Calculations on the hafnium tantalum carbide Hf3Ta2C5 [Immm, No. 71] with DFT (r2SCAN) yield a volume of 11.9 Å³ per atom.

Calculations on the Ti-Cu-Au compound Ti5CuAu2 [P4/mmm, No. 123] with DFT (r2SCAN) yield a volume of 16.4 Å³ per atom.

Calculations on LaPd5Sb [R-3] with DFT (r2SCAN) yield a volume of 18.6 Å³ per atom.

Calculations on O48PoTe11W4 [P-1, No. 2] with r²SCANh yield a volume of 11.8 Å³ per atom.

Calculations on AlGeSi4Ti3 [I4_1/amd, No. 141] with DFT (r2SCAN) yield a volume of 14.7 Å³ per atom.

Calculations on Cu2Se4SiSr [C2, No. 5] with r²SCANh yield a volume of 23.6 Å³ per atom.

Calculations on Pd8Au7In3 [Cmmm] with r²SCAN+rVV10 yield a volume of 16.4 Å³ per atom.

With DFT (r2SCAN), we obtain for the Tb-Ga compound TbGa3 [P6_3/mmc, No. 194] a volume of 19.1 Å³ per atom. In the lab, TbGa3 (Pm-3m) shows a volume of 19.67 Å³/atom (diffraction).

Calculations on CuHf3InPt2Sn2 [P3m1, No. 156] with DFT (r2SCAN) yield a volume of 20.8 Å³ per atom.

Calculations on Ge2La4N [I4/mmm, No. 139] with DFT (r2SCAN) yield a volume of 27.7 Å³ per atom.

Calculations on CaWB4 [Cmmm] with DFT (r2SCAN) yield a volume of 10.5 Å³ per atom.

Calculations on GeO7Zr3 [C2/c, No. 15] with DFT (r2SCAN) yield a volume of 13.0 Å³ per atom.